hexagonal close-packed aluminium | RPBE | density of states within about 0.2 eV of the Fermi level 0.430 states/eV per atom | mean Fermi velocity 14.68 10⁵ m/s
Ga3Al2InN3P3 (space group P31m) | DFT (PBE) | formation energy -0.40 eV/atom
rhombohedral indium gallium zinc oxide (space group R3m), (0001) biaxial strain, ε = +2% | DFT (PBEsol) | strain normal to the (0001) plane -1.961 %
rhombohedral ordered Sc₀.₅In₀.₅N (space group R3̄m), -4.5% axial strain along [0001] at fixed cross-section | DFT (r2SCAN) | energy relative to the unstrained cell 29.86 meV/atom | uniaxial stress, positive in tension -18.05 GPa
hexagonal AgCs₅Se₃ (space group P6̄2m) | PET-OMat-S (machine-learned potential) | elastic constant C44 0.59 GPa | Poisson's ratio (Hill average) 0.414 | longitudinal speed of sound in a polycrystal 1.871 km/s | transverse speed of sound in a polycrystal 0.718 km/s | elastic Debye temperature 66.66 K
monoclinic ordered Ga₁.₅Al₀.₅O₃ (space group Cm) | HSE06@PBE | computed band gap 4.53 eV; vs experiment: Ga1.5Al0.5O3 (alloy, monoclinic beta, C2/m): band gap = 5.15 eV (film, XPS energy loss onset)
GaSbSeTe₂, ultrathin sheet, using the InSbSeTe₂ cell parameters | HSE03 (remark: doubtful) | electron affinity 4.53 eV
rhombohedral Ni₂CoCu (space group R3̄m) | DFT (PBEsol) | formation energy 0.01 eV/atom